Relaxed structures from a DFT study of Pt on Ge's site in GeO2 (P3121)

They can include metastable forms and reference structures, such as a clean host or a free molecule. Learned potentials proposed many of the starting structures, and made any amorphous part.

A periodic cell (Ge23O48Pt, charge +3, atomic moments summing to 0.9 μB), relaxed in r2SCAN with forces of up to 0.60 eV/Å left:
72
Lattice="-4.9875 -8.6387 0 -9.9751 0 0 0 0 -11.3487" pbc="T T T"
Ge -8.644 -6.236 -11.33
Ge -11.088 -1.949 -11.305
O -6.683 -0.315 -11.07
O -9.295 -4.67 -10.863
O -4.193 -4.417 -10.901
O -1.685 -0.358 -10.824
O -11.42 -3.062 -9.96
O -6.312 -2.881 -9.989
O -8.786 -7.288 -9.919
Ge -10.355 -4.374 -9.498
Ge -5.259 -4.239 -9.5
Ge -7.691 -8.58 -9.434
Pt -7.218 -0.019 -9.362
O -6.202 -5.653 -9.062
O -8.978 -0.431 -9.068
O -11.286 -5.802 -8.984
O -3.792 -1.251 -8.979
O -9.224 -1.757 -8.853
O -4.29 -3.893 -8.078
O -6.655 -8.204 -8.049
O -9.4 -4.155 -7.994
O -11.379 -8.284 -7.804
Ge -6.006 -6.631 -7.589
Ge -3.626 -2.337 -7.601
Ge -10.856 -6.531 -7.438
O -4.303 -6.849 -7.157
Ge -8.749 -2.718 -7.243
O -1.967 -2.588 -7.07
O -9.204 -6.857 -7.016
O -7.018 -2.667 -7.033
O -4.493 -1.643 -6.222
O -11.81 -5.96 -6.101
O -6.745 -5.895 -6.15
O -9.497 -1.715 -6.037
Ge -13.508 -6.233 -5.689
Ge -6.118 -1.953 -5.652
Ge -8.405 -6.131 -5.609
Ge -1.238 -1.894 -5.623
O -9.105 -4.538 -5.24
O -6.803 -0.407 -5.176
O -1.799 -0.289 -5.202
O -4.118 -4.656 -5.142
O -13.773 -7.281 -4.295
O -11.352 -2.994 -4.25
O -8.721 -7.161 -4.208
O -6.204 -2.991 -4.221
Ge -10.209 -4.272 -3.85
Ge -7.787 -8.592 -3.795
Ge -5.234 -4.389 -3.826
Ge -7.8 -0.007 -3.77
O -11.19 -5.683 -3.467
O -3.796 -1.369 -3.397
O -6.326 -5.645 -3.304
O -8.862 -1.301 -3.236
O -11.758 -8.235 -2.385
O -9.25 -3.978 -2.399
O -6.812 -8.312 -2.341
O -4.139 -4.035 -2.304
Ge -11.066 -6.658 -2.007
Ge -3.516 -2.31 -1.952
Ge -6.229 -6.724 -1.894
Ge -8.649 -2.412 -1.881
O -6.932 -2.65 -1.499
O -4.523 -6.797 -1.408
O -1.893 -2.628 -1.406
O -9.489 -7.001 -1.331
Ge -3.695 -5.338 -0.928
O -11.985 -5.745 -0.767
O -4.398 -1.648 -0.583
O -6.996 -5.95 -0.518
O -9.386 -1.786 -0.399
Ge -6.047 -2.009 -0.149

A periodic cell (Ge53O108Pt, charge -4), relaxed in r2SCAN with forces of up to 0.13 eV/Å left:
162
Lattice="7.4813 -4.3193 -11.3487 0 8.6387 -11.3487 7.4813 4.3193 11.3487" pbc="T T T"
O 8.134 2.523 -17.481
Ge 6.484 2.324 -17.038
O 5.754 3.883 -16.587
O 6.181 1.326 -15.584
O 3.714 5.608 -15.647
O 8.787 5.632 -15.542
Ge 4.781 4.282 -15.179
Ge 7.212 -0.007 -15.069
Ge 9.803 4.265 -15.064
O 6.285 7.217 -14.692
O 11.195 7.336 -14.579
O 8.667 3.038 -14.496
O 5.809 4.628 -13.785
O 8.258 0.359 -13.699
O 10.799 4.684 -13.649
Ge 6.448 6.186 -13.267
Ge 8.891 1.906 -13.171
Ge 11.417 6.259 -13.191
O 8.123 5.955 -12.754
O 3.113 6.129 -12.812
O 5.542 1.667 -12.732
O 5.671 6.881 -11.868
O 8.035 2.569 -11.764
O 10.568 6.95 -11.796
Ge 3.924 7.072 -11.505
Ge 6.345 2.37 -11.317
Ge 8.887 6.69 -11.344
O 5.698 3.95 -10.914
O 8.234 8.253 -10.871
O 8.223 -0.482 -10.818
O 10.721 3.972 -10.833
O 13.244 8.277 -10.842
O 3.729 5.907 -10.132
O 13.64 5.615 -9.972
O 6.16 1.285 -9.944
O 11.265 1.428 -9.859
O 8.681 5.648 -9.931
O 8.614 -3.059 -9.669
Ge 4.658 4.521 -9.595
Ge 7.22 -0.048 -9.455
Ge 7.221 8.651 -9.471
Ge 9.712 4.313 -9.427
Ge 12.249 8.625 -9.43
O 3.612 3.197 -9.01
O 1.1 7.025 -8.96
O 6.128 -1.316 -8.902
O 8.663 2.992 -8.929
O 11.215 7.284 -8.938
O 6.153 7.37 -8.943
Pt 2.357 8.65 -8.585
O 3.351 0.501 -8.191
O 5.697 4.756 -8.184
O 8.287 8.992 -8.109
O 8.159 0.384 -8.012
O 10.71 4.681 -8.019
O 13.201 9.016 -8.003
Ge 3.876 2.097 -7.642
Ge 6.399 -2.387 -7.526
Ge 8.812 1.933 -7.517
Ge 1.642 6.105 -7.526
Ge 11.383 6.235 -7.526
Ge 6.278 6.289 -7.544
O 3.2 7.2 -7.504
O 5.553 1.857 -7.155
O 7.986 6.027 -7.109
O 10.486 1.681 -7.032
O 13.031 5.933 -7.026
O 8.004 -2.618 -6.915
O 2.781 5.148 -6.42
O 10.625 -1.778 -6.192
O 5.512 -1.683 -6.159
O 13.028 2.621 -6.19
O 10.5 6.93 -6.162
O 3.086 2.453 -6.107
O 7.994 2.652 -6.127
O 5.499 6.74 -6.057
Ge 3.847 -1.976 -5.711
Ge 1.384 2.432 -5.691
Ge 11.373 2.361 -5.671
Ge 3.729 6.513 -5.734
Ge 8.811 6.699 -5.707
Ge 8.998 -1.968 -5.613
Ge 6.303 2.398 -5.646
O 3.048 -0.454 -5.38
O 0.64 3.924 -5.169
O 10.743 3.936 -5.179
O 8.205 8.273 -5.215
O 8.397 -0.373 -5.118
O 5.643 3.882 -5.036
O 3.327 8.135 -5.046
O 6.163 1.191 -4.367
O 1.154 1.362 -4.292
O 8.668 5.636 -4.297
O 6.134 9.968 -4.329
O 11.23 1.338 -4.241
O 3.798 5.701 -4.047
Ge 2.206 0.013 -3.898
Ge 7.272 -0.043 -3.808
Ge 12.266 -0.014 -3.771
Ge 9.716 4.317 -3.798
Ge 7.212 8.683 -3.804
Ge 4.618 4.215 -3.594
O 8.698 2.971 -3.302
O 6.216 7.344 -3.278
O 11.188 7.306 -3.299
O 8.627 11.672 -3.341
O 13.692 2.976 -3.168
O 3.716 2.834 -3.018
O 3.438 0.234 -2.692
O 13.291 0.347 -2.38
O 8.202 0.377 -2.359
O 10.717 4.693 -2.392
O 8.284 9.062 -2.446
O 5.812 4.641 -2.315
Ge 8.855 1.935 -1.878
Ge 6.367 6.248 -1.914
Ge 11.362 6.255 -1.895
Ge 8.918 10.634 -1.941
Ge 13.962 1.878 -1.8
Ge 3.843 1.581 -1.603
O 5.618 1.676 -1.39
O 10.528 1.661 -1.396
O 8.057 6.066 -1.42
O 5.616 10.389 -1.37
O 3.064 5.982 -1.291
O 0.622 1.59 -1.233
O 8.065 2.676 -0.488
O 5.57 6.993 -0.516
O 10.541 6.951 -0.497
O 8.104 11.299 -0.523
O 3.02 2.645 -0.435
O 13.044 2.563 -0.445
O 3.587 0.136 -0.132
Ge 11.367 2.341 0.004
Ge 6.375 2.432 -0.007
Ge 3.929 6.735 0.047
Ge 8.854 6.762 -0.011
Ge 6.473 11.047 0.048
Ge 1.462 2.193 0.271
O 10.727 3.919 0.45
O 5.747 3.986 0.525
O 8.242 8.322 0.49
O 11.165 1.283 1.404
O 6.265 1.405 1.425
O 8.68 5.66 1.36
Ge 4.732 4.322 1.946
Ge 9.751 4.358 1.858
Ge 7.29 8.706 1.953
O 6.205 7.344 2.346
O 8.726 3.037 2.396
O 3.608 3.123 2.452
O 5.814 4.704 3.294
O 8.258 8.848 3.385
Ge 3.679 1.695 3.589
Ge 6.407 6.293 3.744
Ge 8.84 1.934 3.772
O 5.438 1.632 4.147
O 10.507 1.623 4.25
O 8.066 6.018 4.263
O 7.927 2.569 5.129
Ge 6.215 2.327 5.544
O 5.716 3.921 6.136

A periodic cell (Ge23O48Pt, charge -4), relaxed in r2SCAN with forces of up to 0.28 eV/Å left:
72
Lattice="-4.9875 -8.6387 0 -9.9751 0 0 0 0 -11.3487" pbc="T T T"
Ge -13.344 -6.313 -11.308
Ge -8.447 -6.34 -11.311
Ge -11.081 -2.181 -11.25
Ge -6.177 -1.925 -11.155
O -4.184 -4.751 -10.917
O -1.675 -0.589 -10.778
O -9.161 -4.844 -10.734
O -6.752 -0.385 -10.658
O -8.662 -7.486 -10.002
O -11.358 -3.363 -9.972
O -6.223 -3.221 -9.974
Pt -13.433 -8.113 -9.925
Ge -5.3 -4.718 -9.515
Ge -2.689 -0.175 -9.395
O -4.969 -6.843 -9.337
Ge -10.237 -4.594 -9.339
O -9.112 -1.314 -9.051
O -3.751 -1.526 -9.03
O -11.166 -6.031 -8.899
O -6.703 -5.381 -8.611
O -4.22 -4.184 -8.131
O -9.36 -3.962 -7.969
O -6.838 -8.378 -7.924
Ge -5.948 -6.812 -7.754
Ge -8.705 -2.306 -7.719
Ge -3.684 -2.601 -7.625
O -6.398 -0.148 -7.47
Ge -11.065 -7.073 -7.422
O -2.009 -2.748 -7.057
O -7.089 -2.64 -7.079
O -9.331 -6.917 -7.05
O -4.443 -7.212 -6.831
O -4.445 -1.778 -6.263
O -11.924 -6.084 -6.195
O -9.474 -1.733 -6.182
O -6.716 -6.245 -6.138
Ge -6.198 -1.512 -6.048
Ge -8.397 -6.253 -5.733
Ge -1.155 -1.99 -5.715
Ge -13.587 -6.286 -5.622
O -9.02 -4.669 -5.223
O -4.187 -4.661 -5.226
O -1.765 -0.457 -5.12
O -6.633 -0.177 -4.95
O -6.268 -2.729 -4.525
O -8.683 -7.239 -4.272
O -11.221 -3.079 -4.309
O -13.726 -7.212 -4.108
Ge -5.3 -4.059 -3.974
Ge -10.102 -4.364 -3.879
Ge -7.65 -8.54 -3.716
Ge -12.702 -8.555 -3.607
O -11.064 -5.759 -3.412
O -6.298 -5.388 -3.307
O -8.771 -1.258 -3.16
O -3.749 -1.134 -3.118
O -4.269 -3.781 -2.547
O -6.549 -8.066 -2.428
O -9.158 -3.977 -2.433
O -11.699 -8.198 -2.198
Ge -5.914 -6.474 -1.956
Ge -10.953 -6.634 -1.873
Ge -8.533 -2.433 -1.857
Ge -3.67 -2.316 -1.803
O -4.25 -6.703 -1.531
O -9.277 -6.947 -1.407
O -1.985 -2.632 -1.373
O -6.875 -2.613 -1.35
O -11.77 -5.699 -0.649
O -6.806 -5.979 -0.485
O -9.429 -1.95 -0.431
O -4.495 -1.671 -0.406

A periodic cell (Ge23O48Pt, charge -4), relaxed in r2SCAN with forces of up to 0.30 eV/Å left:
72
Lattice="-4.9875 -8.6387 0 -9.9751 0 0 0 0 -11.3487" pbc="T T T"
Ge -8.51 -6.146 -11.338
O -4.126 -4.081 -11.347
Ge -11.054 -1.937 -11.342
Ge -6.171 -1.783 -11.194
O -1.73 -0.351 -10.92
O -9.11 -4.583 -10.829
O -6.756 -0.214 -10.721
O -8.705 -7.261 -9.992
O -4.336 -6.181 -10.036
O -6.154 -3.07 -9.983
O -11.151 -2.936 -9.904
Ge -5.114 -4.506 -9.697
Ge -7.703 -8.622 -9.502
Ge -10.114 -4.276 -9.361
O -11.161 -5.64 -9.087
O -3.736 -1.345 -9.096
O -8.497 -1.756 -9.044
O -6.488 -5.419 -8.875
Pt -7.101 -0.284 -8.689
O -4.114 -4.033 -8.287
O -6.681 -8.23 -8.136
Ge -11.073 -7.002 -7.899
O -9.255 -4.06 -7.871
Ge -3.703 -2.446 -7.702
Ge -6.146 -6.607 -7.633
Ge -8.433 -2.483 -7.436
O -9.385 -7.031 -7.164
O -4.481 -6.935 -7.169
O -2.051 -2.672 -7.126
O -7.515 -0.791 -6.784
O -6.945 -3.217 -6.741
O -11.824 -6.182 -6.398
O -4.542 -1.703 -6.36
O -6.929 -6.211 -6.102
O -9.517 -2.035 -6.043
Ge -13.469 -6.332 -5.849
Ge -6.249 -1.816 -5.817
Ge -8.644 -6.377 -5.728
Ge -1.221 -2.096 -5.693
O -4.147 -4.76 -5.32
O -1.813 -0.518 -5.167
O -9.19 -4.805 -5.143
O -6.166 -0.353 -4.705
O -13.638 -7.36 -4.402
O -11.406 -3.17 -4.286
O -6.144 -2.871 -4.28
O -8.755 -7.373 -4.249
Ge -5.181 -4.27 -3.969
Ge -12.554 -8.601 -3.763
Ge -10.223 -4.376 -3.802
Ge -2.769 -0.095 -3.743
O -6.259 -5.577 -3.408
O -8.655 -1.305 -3.354
O -11.199 -5.751 -3.293
O -3.694 -1.438 -3.158
O -4.132 -4.022 -2.556
O -6.647 -8.219 -2.444
O -9.229 -3.896 -2.415
O -11.868 -8.2 -2.168
Ge -6.046 -6.625 -2.014
Ge -8.539 -2.338 -1.928
Ge -11.06 -6.698 -1.806
Ge -3.708 -2.528 -1.704
O -4.357 -6.759 -1.533
O -9.365 -6.86 -1.37
O -1.983 -2.68 -1.311
O -6.936 -2.584 -1.288
O -6.862 -5.942 -0.586
O -9.47 -1.585 -0.64
O -4.562 -1.474 -0.584
O -11.858 -5.825 -0.509
Ge -3.619 -5.779 -0.237

A periodic cell (Ge53O108Pt, charge -3, atomic moments summing to 0.9 μB), relaxed in r2SCAN:
162
Lattice="7.4813 -4.3193 -11.3487 0 8.6387 -11.3487 7.4813 4.3193 11.3487" pbc="T T T"
O 8.139 2.452 -17.387
Ge 6.446 2.338 -17.038
O 5.756 3.906 -16.594
O 3.762 5.65 -15.659
O 6.15 1.317 -15.613
O 8.786 5.595 -15.602
Ge 4.776 4.292 -15.183
Ge 7.207 0.002 -15.105
Ge 9.846 4.293 -15.059
O 6.28 7.208 -14.718
O 11.188 7.307 -14.591
O 8.718 3.053 -14.519
O 5.819 4.619 -13.796
O 8.227 0.389 -13.722
O 10.896 4.702 -13.695
Ge 6.434 6.187 -13.282
Ge 8.851 1.933 -13.169
Ge 11.523 6.282 -13.167
O 8.11 5.97 -12.78
O 3.086 6.058 -12.797
O 5.503 1.709 -12.726
O 5.639 6.901 -11.903
O 7.992 2.65 -11.798
O 10.569 6.925 -11.814
Ge 3.894 7.045 -11.537
Ge 8.891 6.71 -11.381
Ge 11.361 2.394 -11.295
Ge 6.306 2.458 -11.337
Ge 8.818 -2.004 -11.172
Ge 14.01 6.869 -11.161
O 12.984 8.347 -10.998
O 8.176 -0.337 -10.895
O 5.645 4.037 -10.938
O 10.676 3.951 -10.854
O 8.236 8.277 -10.899
O 13.406 5.439 -10.207
O 3.733 6.002 -10.061
O 6.15 1.415 -9.926
O 11.189 1.366 -9.871
O 8.673 5.692 -9.947
O 8.444 -2.876 -9.739
Ge 4.646 4.577 -9.574
Ge 7.203 0.06 -9.493
Ge 7.263 8.662 -9.472
Ge 12.188 8.719 -9.484
Ge 9.711 4.365 -9.44
O 3.607 3.247 -9.008
O 6.098 -1.187 -8.921
O 8.648 3.065 -8.919
O 6.201 7.38 -8.926
O 11.165 7.387 -8.929
Pt 1.507 8.212 -8.919
O 3.315 0.55 -8.17
O 5.721 4.77 -8.175
O 8.2 0.422 -8.069
O 10.735 4.736 -8.053
O 3.177 8.874 -8.075
O 8.324 9.012 -8.108
O 13.186 9.1 -8.076
Ge 6.417 -2.322 -7.61
Ge 3.87 2.14 -7.65
Ge 1.539 6.342 -7.584
Ge 6.353 6.284 -7.553
Ge 11.391 6.299 -7.568
Ge 8.832 1.972 -7.548
O 10.51 1.723 -7.071
O 5.538 1.871 -7.149
O 8.038 6.005 -7.091
O 13.055 6.005 -7.091
O 8.042 -2.589 -7.016
O 3.077 5.718 -6.874
O 10.604 -1.794 -6.185
O 5.585 -1.658 -6.184
O 3.061 2.649 -6.158
O 13.046 2.601 -6.156
O 10.544 6.94 -6.151
O 8.014 2.648 -6.133
O 5.557 6.832 -6.083
Ge 3.919 -1.942 -5.726
Ge 1.386 2.396 -5.68
Ge 6.329 2.391 -5.657
Ge 11.373 2.368 -5.674
Ge 8.863 6.698 -5.692
Ge 8.95 -1.97 -5.641
Ge 3.905 6.479 -5.525
O 3.146 -0.406 -5.375
O 0.711 3.93 -5.166
O 10.74 3.935 -5.174
O 8.2 8.249 -5.205
O 8.383 -0.378 -5.136
O 3.315 8.091 -5.094
O 5.653 3.867 -5.008
O 6.167 1.199 -4.37
O 1.166 1.295 -4.319
O 11.179 1.296 -4.29
O 8.679 5.639 -4.29
O 6.144 9.906 -4.317
O 3.714 5.494 -4.064
Ge 2.217 -0.056 -3.91
Ge 7.265 -0.047 -3.813
Ge 12.233 -0.031 -3.787
Ge 9.713 4.309 -3.789
Ge 7.21 8.611 -3.779
Ge 4.64 4.063 -3.54
O 8.675 11.542 -3.451
O 8.668 2.981 -3.305
O 6.178 7.272 -3.279
O 11.171 7.324 -3.313
O 13.654 3.003 -3.237
O 3.699 2.71 -3.011
O 3.364 0.146 -2.618
O 8.196 0.376 -2.371
O 13.26 0.386 -2.425
O 10.709 4.703 -2.387
O 8.281 8.98 -2.427
O 5.777 4.598 -2.275
Ge 8.89 10.582 -1.972
Ge 8.83 1.941 -1.883
Ge 6.34 6.208 -1.878
Ge 11.323 6.28 -1.897
Ge 13.879 1.923 -1.847
Ge 3.788 1.477 -1.514
O 10.505 1.705 -1.401
O 8.028 6.049 -1.394
O 5.714 10.542 -1.37
O 5.566 1.629 -1.349
O 0.562 1.678 -1.324
O 3.028 5.988 -1.307
O 8.108 11.371 -0.635
O 12.997 2.64 -0.485
O 8.025 2.674 -0.498
O 5.536 6.932 -0.482
O 10.496 6.986 -0.509
O 2.963 2.633 -0.437
O 3.55 0.111 -0.074
Ge 6.351 2.406 0.005
Ge 11.326 2.413 -0.004
Ge 8.817 6.794 0.002
O 10.692 3.998 0.438
O 5.72 3.966 0.522
O 8.227 8.352 0.518
O 11.103 1.414 1.434
O 8.645 5.7 1.381
O 6.268 1.404 1.459
O 7.476 11.589 1.788
Ge 4.715 4.309 1.935
Ge 9.728 4.405 1.863
Ge 7.163 8.773 1.901
O 3.656 3.003 2.406
O 8.719 3.076 2.418
O 6.2 7.358 2.396
O 5.759 4.702 3.305
O 8.224 9.117 3.264
Ge 3.815 1.784 3.687
Ge 8.892 1.951 3.766
Ge 6.394 6.279 3.761
O 5.518 1.624 4.202
O 8.069 6.037 4.246
O 10.555 1.651 4.253
O 7.99 2.58 5.142
Ge 6.309 2.316 5.613
O 5.722 3.892 6.14

A periodic cell (Ge23O48Pt, charge -3, atomic moments summing to 0.9 μB), relaxed in r2SCAN with forces of up to 0.35 eV/Å left:
72
Lattice="-4.9875 -8.6387 0 -9.9751 0 0 0 0 -11.3487" pbc="T T T"
Ge -6.122 -1.804 -11.266
Ge -13.525 -6.488 -11.121
O -9.307 -4.635 -10.897
O -1.731 -0.258 -10.933
O -4.181 -4.842 -10.822
O -6.574 -0.232 -10.724
O -6.318 -3.117 -10.096
O -8.76 -7.235 -10
O -11.265 -2.875 -9.984
O -13.811 -7.499 -9.748
Ge -7.739 -8.587 -9.521
Ge -10.328 -4.282 -9.475
Ge -5.234 -4.349 -9.51
O -3.733 -1.33 -9.1
O -6.305 -5.646 -8.956
O -11.49 -5.501 -9.046
O -8.638 -1.681 -9.044
Pt -7.434 -0.003 -8.701
O -6.788 -8.255 -8.075
O -4.322 -3.869 -8.084
O -9.375 -4.133 -8.007
Ge -11.327 -6.794 -7.789
O -6.102 -1.118 -7.682
Ge -8.605 -2.59 -7.565
Ge -3.76 -2.266 -7.594
Ge -6.164 -6.693 -7.548
O -9.61 -6.918 -7.209
O -2.051 -2.554 -7.153
O -4.541 -6.959 -6.952
O -7.242 -3.16 -6.602
O -11.978 -5.982 -6.273
O -9.521 -1.711 -6.271
O -7.088 -6.079 -6.183
Ge -6.204 -1.809 -5.98
O -4.383 -1.849 -6.004
Ge -8.806 -6.235 -5.816
Ge -1.2 -1.91 -5.76
Ge -3.628 -6.177 -5.655
O -6.854 -0.267 -5.292
O -9.362 -4.678 -5.212
O -4.31 -4.617 -5.233
O -1.772 -0.324 -5.213
O -8.9 -7.278 -4.373
O -11.349 -2.938 -4.31
O -6.213 -2.669 -4.274
O -13.749 -7.181 -4.196
Ge -5.27 -4.066 -3.851
Ge -12.729 -8.582 -3.832
Ge -7.758 -8.504 -3.832
Ge -10.294 -4.247 -3.789
O -6.232 -5.438 -3.252
O -8.814 -1.243 -3.319
O -11.325 -5.557 -3.221
O -3.782 -1.147 -3.202
O -6.703 -8.063 -2.487
O -4.155 -3.836 -2.484
O -11.691 -8.248 -2.432
O -9.209 -3.862 -2.441
Ge -11.118 -6.686 -1.869
Ge -6.009 -6.549 -1.897
Ge -8.547 -2.303 -1.933
Ge -3.588 -2.292 -1.88
O -9.406 -6.859 -1.461
O -6.89 -2.487 -1.403
O -1.893 -2.514 -1.429
O -4.422 -6.976 -1.284
O -9.383 -1.602 -0.551
O -6.933 -5.897 -0.525
O -11.92 -6.081 -0.437
O -4.411 -1.72 -0.445
Ge -8.601 -6.166 -0.045
Ge -1.058 -1.829 -0.024

A periodic cell (Ge23O48Pt, charge +1, atomic moments summing to 0.9 μB), relaxed in r2SCAN with forces of up to 0.26 eV/Å left:
72
Lattice="-4.9875 -8.6387 0 -9.9751 0 0 0 0 -11.3487" pbc="T T T"
Ge -8.616 -6.262 -11.339
O -4.365 -4.556 -10.976
O -9.246 -4.69 -10.86
O -1.765 -0.448 -10.917
O -6.529 -0.206 -10.833
O -4.573 -7.151 -10.092
O -6.318 -2.846 -9.952
O -7.677 -0.568 -10.008
O -8.718 -7.303 -9.923
O -11.189 -2.981 -9.859
Ge -5.338 -4.234 -9.54
Ge -2.702 -0.022 -9.495
Ge -10.219 -4.384 -9.423
O -3.781 -1.311 -8.987
O -11.183 -5.775 -8.941
O -6.482 -5.443 -8.941
Pt -13.277 -7.925 -8.831
O -6.641 -8.245 -8.117
O -9.12 -4.143 -8.053
O -4.278 -3.965 -8.143
Ge -6.072 -6.633 -7.721
Ge -3.651 -2.415 -7.626
O -11.879 -8.28 -7.48
Ge -10.994 -6.76 -7.472
O -4.305 -6.8 -7.318
O -1.994 -2.669 -7.083
O -9.301 -7.003 -7.037
O -7.001 -2.797 -6.806
Ge -8.669 -3.254 -6.653
O -6.792 -6.051 -6.195
O -11.792 -5.82 -6.161
O -4.445 -1.712 -6.215
O -9.531 -1.832 -6.125
Ge -13.459 -6.215 -5.769
Ge -8.439 -6.333 -5.674
Ge -1.266 -1.943 -5.662
Ge -6.043 -1.953 -5.554
O -4.26 -4.726 -5.264
O -9.086 -4.614 -5.288
O -1.839 -0.361 -5.188
O -6.512 -0.382 -4.948
O -13.765 -7.386 -4.491
O -11.336 -3.07 -4.296
O -8.747 -7.232 -4.206
O -6.246 -3.048 -4.186
Ge -12.736 -8.623 -3.763
Ge -5.218 -4.418 -3.806
Ge -10.234 -4.325 -3.778
Ge -2.819 -0.03 -3.744
O -6.323 -5.722 -3.386
O -11.216 -5.691 -3.304
O -3.797 -1.422 -3.333
O -8.789 -1.343 -3.336
O -9.125 -3.974 -2.473
O -6.793 -8.33 -2.353
O -4.173 -4.058 -2.43
O -11.897 -8.198 -2.276
Ge -6.167 -6.736 -1.945
Ge -3.592 -2.48 -1.914
Ge -8.569 -2.383 -1.919
Ge -11.201 -6.659 -1.794
O -4.466 -6.875 -1.552
O -1.927 -2.751 -1.396
O -6.895 -2.557 -1.423
O -9.53 -6.955 -1.332
O -6.971 -6.007 -0.556
O -4.384 -1.686 -0.551
O -9.43 -1.77 -0.519
O -12.077 -5.974 -0.423
Ge -3.827 -6.196 -0.045
Ge -11.089 -2.021 -0.004
Ge -6.052 -1.866 -0.036

A periodic cell (Ge23O48Pt, charge +3, net moment 1 μB), relaxed in HSE06 with forces of up to 0.48 eV/Å left:
72
Lattice="-4.9875 -8.6387 0 -9.9751 0 0 0 0 -11.3487" pbc="T T T"
Ge -8.619 -6.296 -11.327
Ge -11.082 -2.014 -11.332
O -4.321 -4.588 -10.897
O -1.73 -0.468 -10.852
O -9.227 -4.749 -10.818
O -6.616 -0.349 -10.752
O -4.31 -7.197 -10.16
O -6.296 -2.93 -9.99
O -8.7 -7.339 -9.934
O -11.139 -2.997 -9.879
O -7.589 -0.633 -9.943
Ge -5.294 -4.252 -9.478
Ge -2.702 -0.035 -9.483
Ge -10.202 -4.382 -9.437
O -6.337 -5.551 -8.987
O -11.193 -5.746 -8.928
O -3.763 -1.293 -8.946
Pt -13.304 -7.885 -8.785
O -6.613 -8.234 -8.148
O -4.279 -3.914 -8.121
O -9.197 -4.18 -8.011
Ge -6.125 -6.652 -7.677
O -11.879 -8.145 -7.641
Ge -3.665 -2.377 -7.592
Ge -10.968 -6.592 -7.43
O -4.325 -6.791 -7.318
O -9.36 -6.97 -6.954
O -2.044 -2.645 -7.041
O -7.046 -2.864 -6.775
Ge -8.699 -3.29 -6.641
O -6.835 -6.062 -6.204
O -11.874 -5.828 -6.154
O -9.558 -1.884 -6.15
O -4.529 -1.707 -6.242
Ge -13.516 -6.191 -5.722
Ge -1.265 -1.954 -5.662
Ge -8.449 -6.326 -5.625
Ge -6.087 -1.996 -5.568
O -9.085 -4.622 -5.272
O -4.312 -4.741 -5.218
O -1.818 -0.392 -5.181
O -6.687 -0.438 -5.104
O -13.763 -7.387 -4.506
O -11.318 -3.07 -4.312
O -8.69 -7.25 -4.203
O -6.201 -3.003 -4.16
Ge -12.745 -8.628 -3.809
Ge -5.223 -4.373 -3.761
Ge -10.225 -4.28 -3.773
Ge -2.763 -0.031 -3.756
O -11.134 -5.676 -3.336
O -6.31 -5.656 -3.336
O -3.743 -1.385 -3.309
O -8.795 -1.29 -3.304
O -9.161 -3.904 -2.476
O -6.765 -8.29 -2.386
O -11.854 -8.168 -2.383
O -4.183 -3.998 -2.404
Ge -6.213 -6.709 -1.951
Ge -11.131 -6.671 -1.887
Ge -3.558 -2.438 -1.93
Ge -8.63 -2.336 -1.924
O -4.528 -6.866 -1.526
O -6.969 -2.542 -1.442
O -9.536 -6.974 -1.298
O -1.948 -2.711 -1.344
O -7 -6.04 -0.557
O -4.429 -1.712 -0.582
O -12.045 -6.017 -0.525
O -9.445 -1.753 -0.51
Ge -3.763 -6.079 -0.209
Ge -6.03 -2.063 -0.103

A periodic cell (Ge23O48Pt, charge +2, net moment 2 μB), relaxed in HSE06 with forces of up to 0.39 eV/Å left:
72
Lattice="-4.9875 -8.6387 0 -9.9751 0 0 0 0 -11.3487" pbc="T T T"
Ge -8.617 -6.291 -11.336
Ge -11.095 -2.025 -11.327
O -4.307 -4.589 -10.931
O -1.741 -0.479 -10.851
O -9.247 -4.756 -10.821
O -6.655 -0.353 -10.72
O -4.34 -7.187 -10.14
O -6.284 -2.937 -9.987
O -8.693 -7.336 -9.947
O -11.157 -3.015 -9.882
O -7.669 -0.678 -9.924
Ge -5.273 -4.266 -9.516
Ge -2.697 -0.025 -9.479
Ge -10.214 -4.397 -9.428
O -6.357 -5.512 -8.966
O -11.198 -5.734 -8.898
O -3.753 -1.285 -8.941
Pt -13.323 -7.988 -8.75
O -6.623 -8.218 -8.142
O -9.154 -4.114 -8.059
O -4.274 -3.914 -8.138
O -11.767 -8.239 -7.68
Ge -6.091 -6.639 -7.693
Ge -3.673 -2.382 -7.599
Ge -10.998 -6.682 -7.446
O -4.32 -6.818 -7.29
O -9.346 -6.935 -6.99
O -2.054 -2.643 -7.029
O -7.055 -2.842 -6.766
Ge -8.706 -3.278 -6.647
O -6.82 -6.063 -6.212
O -11.864 -5.871 -6.151
O -4.527 -1.71 -6.241
O -9.57 -1.882 -6.131
Ge -8.442 -6.316 -5.661
Ge -13.51 -6.206 -5.725
Ge -6.094 -1.969 -5.574
Ge -1.277 -1.954 -5.649
O -9.088 -4.612 -5.289
O -4.298 -4.745 -5.224
O -1.821 -0.39 -5.165
O -6.678 -0.42 -5.074
O -13.771 -7.383 -4.486
O -11.322 -3.075 -4.304
O -8.683 -7.225 -4.224
O -6.193 -2.988 -4.172
Ge -12.749 -8.616 -3.789
Ge -5.213 -4.358 -3.777
Ge -10.224 -4.289 -3.774
Ge -7.747 -8.634 -3.743
O -11.137 -5.672 -3.316
O -6.312 -5.626 -3.335
O -8.795 -1.283 -3.29
O -3.748 -1.338 -3.286
O -9.142 -3.904 -2.495
O -11.849 -8.163 -2.371
O -6.746 -8.249 -2.388
O -4.177 -3.962 -2.432
Ge -11.15 -6.661 -1.856
Ge -6.176 -6.672 -1.945
Ge -3.588 -2.411 -1.914
Ge -8.619 -2.339 -1.917
O -4.495 -6.801 -1.545
O -6.967 -2.53 -1.42
O -9.534 -6.962 -1.31
O -1.972 -2.694 -1.345
O -6.999 -6.022 -0.56
O -4.453 -1.679 -0.573
O -12.045 -6.026 -0.492
O -9.463 -1.776 -0.516
Ge -3.764 -6.161 -0.11
Ge -6.061 -1.998 -0.063
